Simulation summary

When Cr2BeB6 (P6/mmm) is calculated with r2SCAN meta-GGA, the shear modulus is 168.8 GPa and the Young's modulus is 402 GPa.
We ran r2SCAN meta-GGA on W2InC (P63/mmc, no. 194) and found that its volume is 14.4 Å³/atom.
We ran r2SCAN meta-GGA on Ca6Au2Pb (Immm) and found that its net magnetic moment is 0.00 μB/atom.
We ran HSE06 hybrid DFT on K2CaSe2 (P-3m1) and found that its theoretical least direct gap is 3.15 eV.
We ran HSE06 hybrid DFT on Rb2AgCl4 (I4/mmm, no. 139) and found that its density is 3.31 g/cm³ and its energy above competing phases is 28 meV/atom.
When SrTiF6 (R-3) is calculated with r2SCAN+rVV10, the formation energy is -3.94 eV/atom.
When AuPS4 (P-1) is calculated with HSE06 hybrid DFT, the theoretical band gap is 1.87 eV.
We ran HSE06 hybrid DFT on Tl4PbO3 (P3m1, no. 156) and found that its theoretical band gap is 1.00 eV.
We ran HSE06 hybrid DFT on potassium lithium sulfate (I-4, no. 82) and found that its volume is 14.7 Å³/atom. Measurements on KLiSO4 (P63) find a volume of 14.12 Å³/atom (diffraction).
We ran r2SCAN+rVV10 on Cs2AuBr (P4/mmm) and found that its formation energy is -1.18 eV/atom.
When cobalt oxide hydroxide (Pnnm, no. 58) is calculated with r2SCAN meta-GGA, the density is 5.64 g/cm³, the energy above competing phases is 16 meV/atom and the cohesive energy is 4.42 eV/atom. In the lab, CoO2H (NaHF2 type, R-3m) shows a density of 4.92 g/cm³ (X-ray density, X-ray powder diffraction).
We ran HSE06 hybrid DFT on NdNbO4 (C2/c) (remark: 4f levels left out) and found that its theoretical least direct gap is 5.46 eV.
When FeScO3 (R3m, no. 160) is calculated with r2SCAN+U, the net magnetic moment is 0.00 μB/atom.
When RaSr2Bi2 (C2/c, no. 15) is calculated with r2SCAN+rVV10, the theoretical band gap is 0.70 eV.
We ran HSE06 hybrid DFT on PHF2 (P-1, no. 2) and found that its theoretical least direct gap is 4.14 eV.
We ran r2SCAN meta-GGA on LaScSe3 (Pnma) and found that its formation energy is -2.15 eV/atom.